First-principles data

In the lab, MgAl2O4 (Fd-3m) shows a shear modulus of 106 GPa (294 K, impulse excitation of vibration). In the lab, MgAl2O4 (spinel, Fd-3m) shows a Young's modulus of 240 GPa (ceramic, sintered, 3-10% porosity). Within r²SCAN, CaTi2O4-type magnesium aluminum oxide is found to have a shear modulus of 134 GPa and a Young's modulus of 334 GPa. Dy₂O₇Pt₂ [P2₁] was studied in r²SCAN, where its shear modulus equals 64 GPa and its Young's modulus equals 172 GPa. Mg₉Ni₇Sn₈ [F4̄3m] was studied in r²SCAN, where its shear modulus equals 35 GPa and its Young's modulus equals 92 GPa. Within r²SCAN, C₅Hf₂Nb₄Ti [P1̄] is found to have a shear modulus of 123 GPa and a Young's modulus of 308 GPa. Within r2SCAN+rVV10, Zn4Be3H4Te5 [C2] is found to have a shear modulus of 28 GPa and a Young's modulus of 69 GPa. Hf10RuSb5 [I422] was studied in r²SCAN, where its shear modulus equals 61 GPa and its Young's modulus equals 159 GPa. Ti3Al7Si2 [Immm] was studied in r²SCAN, where its shear modulus equals 101 GPa and its Young's modulus equals 237 GPa. Within r²SCAN, CaHo₂Sb₂Se₂Sr [I4/mmm] is found to have a shear modulus of 38 GPa and a Young's modulus of 93 GPa.